{"formula": "Zn2GePbAs4", "sg": "I-42m", "xc": "MACE-MPA-0 (machine-learned potential)", "softest optical mode frequency at q = 0 (negative if unstable) [cm^-1]": 52.20}
{"formula": "monoclinic LiH3O2", "sg": "C2/m, No. 12", "case": "biaxial ε_∥ = +0.75%, (001) plane", "xc": "HSE06+BSE", "ground-state direct-exciton binding energy [eV]": 1.302, "lowest bright exciton energy [eV]": 5.732, "RI at 589 nm (incl. excitons)": 1.576, "experimental value": "unstrained LiH3O2 (monoclinic, C2/m): refractive index 1.46 (at 589 nm, least principal value, 298 K)"}
{"formula": "orthorhombic HfZr3NbN5", "sg": "Imm2, No. 44", "xc": "r2SCAN", "lattice parameter a [Å]": 3.200, "lattice parameter b [Å]": 4.535, "unit cell dimension c [Å]": 16.09, "crystallographic density D_x [g/cc]": 8.746, "nearest-neighbor distance averaged over all atoms [Å]": 2.251, "distance from zirconium to the closest atom in its first coordination shell [Å]": 2.267}
{"formula": "rhombohedral tin disulfide (SnS2)", "sg": "R-3m, No. 166", "case": "external pressure of 2 GPa", "xc": "B3PW91", "calculated band gap E_g [eV]": 2.4, "experimental value": "SnS2 (P-3m1): band gap 2.22 eV (single crystal, n-type, grown by chlorine vapor transport)"}
{"formula": "monoclinic C28H20N2O4", "sg": "C2/c, No. 15", "case": "external pressure of 1.5 GPa", "xc": "HSE06+D3(BJ)", "cell volume per atom [Å^3/atom]": 9, "experimental value": "C28H20N2O4 (C2/c) at ambient pressure: volume 9.51 Å³/atom (123 K, diffraction)"}
{"formula": "rhombohedral MoSi4C5", "sg": "R3m, No. 160", "case": "biaxial ε_∥ = +0.5%, (0001) plane", "xc": "MACE-MPA-0 (machine-learned potential)", "cell volume per atom [Å^3/atom]": 11}
{"formula": "Rh5Ni2", "sg": "I4/mmm", "xc": "r2SCAN", "net magnetic moment μ [Bohr magnetons per atom]": 0.4}
{"formula": "rhombohedral FeTlO3", "sg": "R-3, No. 148", "case": "sheared by +2.25% between the [1-100] and [11-20] axes", "xc": "r2SCAN", "net magnetic moment μ [Bohr magnetons per atom]": 0.0}